We ran MACE-MPA-0 (machine-learned potential) on CsCl-type MnHg (space group Pm-3m) (remark: not the ground state) and found that its volume is 18.3 A^3/atom. Experiment gives it a volume of 18.38 Å³/atom (diffraction). When SnTi₂NbO₈ (space group Imm2) is calculated with DFT-PBE, the highest spin magnetic moment among all atomic sites is 0.078 Bohr magnetons. When B2 WTa is calculated with DFT-PBE, the density of states N(E) averaged over approximately E_F ± 0.2 eV is 0.732 states/eV per atom, the mean Fermi speed is 6.753 10⁵ m/s and the ΔE relative to P2/m is -44.94 meV per atom. When Cr3FeO6 (space group R3) (-3% biaxial strain in the (0001) plane) is calculated with DFT-PBEsol, the net spin moment is 0.20 μ_B/atom. We ran DFT-PBE on rock-salt AgCl (space group Fm3̄m) (+2.25% shear strain between [110] and [001]) and found that its strain-induced change in total energy is 0.222 meV per atom and its stress in shear is 0.141 GPa. We ran DFT-PBE on RuFe (space group Cmmm) and found that its volume is 13.3 A^3/atom. When Hf₂BiLiO₆ (space group I4̄2m) (at 16 GPa) is calculated with DFT-PBEsol, the ΔV/V is -8.521 %. We ran PBE+D3(BJ) on alpha-HgI₂ (-2.4% biaxial strain in the (001) plane) and found that its unit-cell parameter a is 4.305 angstrom, its unit cell dimension c is 12.76 angstrom, its volumetric mass density is 6.384 g cm⁻³, its mean nearest-neighbour distance is 2.827 angstrom, its shortest I nearest-neighbour distance is 2.827 angstrom and its maximum first-shell bond length around iodine is 2.827 angstrom. As measured, unstrained HgI2 (P42/nmc) has a density of 6360 kg/m³ (298 K). As measured, unstrained HgI2 (tetragonal, P42/nmc) has a = 4.37 Å. When NiMnLi₂O₃ (space group P2₁2₁2₁) is calculated with PBE+U, the net spin moment is 0.00 μ_B/atom. When B4 MgO is calculated with revPBE, the bulk modulus B_0 is 108 GPa. Measurements on MgO (Fm-3m) find a bulk modulus of 162.2 GPa (298 K, isothermal). We ran DFT (r2SCAN) on ZrN (space group P6₃/mmc) (-1% uniaxial strain along [0001]) and found that its density of states N(E) averaged over approximately E_F ± 0.2 eV is 0.306 states/eV per atom, its mean Fermi speed is 4.742 10⁵ m/s, its strain-induced change in total energy is 1.938 meV per atom and its uniaxial stress (tension positive) is -4.991 GPa. When Ni (space group P6₃/mmc) (no spin) is calculated with optB86b-vdW, the volume is 10.6 A^3/atom. Measurements on Ni (Fm-3m) find a volume of 10.94 Å³/atom (293 K, diffraction). When CrTiO₃ (space group R32) (+3% biaxial strain in the (0001) plane) is calculated with PBE+U, the net spin moment is 0.68 μ_B/atom. When Sr2HfNbO6 (space group P4/mmm) is calculated with DFT (r2SCAN), the ΔH_f is -3.41 eV atom⁻¹. We ran DFT-PBEsol on TiZrPb₂O₆ (space group Pmm2) (started as Pmm2) and found that its ΔH_f is -2.48 eV atom⁻¹. When MnCdSSe (space group Cm) (-1.5% biaxial strain in the (001) plane) is calculated with DFT-PBE, the highest spin magnetic moment among all atomic sites is 4.196 Bohr magnetons. We ran PBE+D3(BJ) on MgCa (space group Pm3̄m) and found that its volume is 30.8 A^3/atom. We ran DFT-PBE on ScAlSi2O7 (space group C2) (+0.75% biaxial strain in the (100) plane) and found that its effective mass of electrons is 1.71 m₀. We ran MACE-MPA-0 (machine-learned potential) on ordered NaMg₀.₅Cd₀.₅ (space group P6₃/mmc) (+3% uniaxial strain along [1-100]) and found that its strain-induced change in total energy is 1.879 meV per atom and its uniaxial stress (tension positive) is 0.665 GPa. We ran DFT-PBE on TiZrBa₂O₆ (space group P4/mmm) and found that its volume is 14.1 A^3/atom. When Ni₃Co₃FeHf (space group P4mm) is calculated with PET-OMat-S (machine-learned potential), the ΔH_f is -0.19 eV atom⁻¹. When tetragonal beta-Bi₂O₃ is calculated with MS2 (remark: doubtful: it includes the strain energy of another functional's geometry), the ΔH_f is -1.17 eV atom⁻¹. In the lab, Bi2O3 (P21/c) shows a formation enthalpy of -570.7 kJ/mol, or -1.183 eV/atom (298 K, Kubaschewski thermochemical tables). When GaAl4As5 (space group Imm2) is calculated with r²SCAN+D3(BJ), the computed electronic band gap is 1.77 eV. We ran DFT-PBE on CuAl (space group P1̄) (+2% uniaxial strain along [001]) and found that its computed electronic band gap is 0.00 eV. When unstrained CuAl (C2/m) is measured, the band gap is 0 eV (metallic, no gap). When 3R-WS₂ (space group R3m) (-2.25% biaxial strain in the (0001) plane) is calculated with PBE+D3(BJ) (remark: without LO-TO splitting), the maximum zone-center phonon frequency (no LO-TO splitting) is 441 cm^-1. In the lab, unstrained WS2 (P63/mmc) shows a highest zone-centre phonon of 438.3 cm⁻¹ (powder, 300 K, infrared reflectance). We ran DFT-PBE on Cr₂₃B₂C₄ (space group Imm2) and found that its unit-cell parameter a is 7.470 angstrom, its unit-cell parameter b is 10.63 angstrom and its unit cell dimension c is 7.476 angstrom. When AuLi (space group P2/m) is calculated with DFT-PBEsol, the volume is 15.0 A^3/atom. When cuprite Cu₂O (+1% uniaxial strain along [110]) is calculated with MACE-MPA-0 (machine-learned potential), the volume is 13.2 A^3/atom. As measured, unstrained Cu2O (Pn-3m) has a volume of 12.96 Å³/atom (diffraction). When NbLiNaO₂ (space group P3m1) (at 2.5 GPa) is calculated with DFT-PBE, the ΔV/V is -3.987 %. When GaAlN2 (space group P3m1) is calculated with SevenNet-l3i5+D3(BJ) (machine-learned potential), the C44 is 91.65 GPa, the Poisson's ratio (Hill) is 0.270, the Vickers hardness (empirical model) is 15.70 GPa, the polycrystalline longitudinal elastic wave velocity v_l is 8.342 km s⁻¹, the isotropic aggregate V_S is 4.686 km s⁻¹ and the Debye temperature derived from elastic moduli is 699.3 K. We ran DFT (r2SCAN) on GaScMgO₄ (space group R3m) (+3% biaxial strain in the (0001) plane) and found that its hole effective mass m_h* harmonically averaged over directions is 1.390 m₀, its strain-induced change in total energy is 17.12 meV per atom and its mean in-plane normal stress in the tension-positive convention is 7.952 GPa. When alpha-Li₃N is calculated with DFT (r2SCAN), the hole effective mass m_h* harmonically averaged over directions is 1.399 m₀.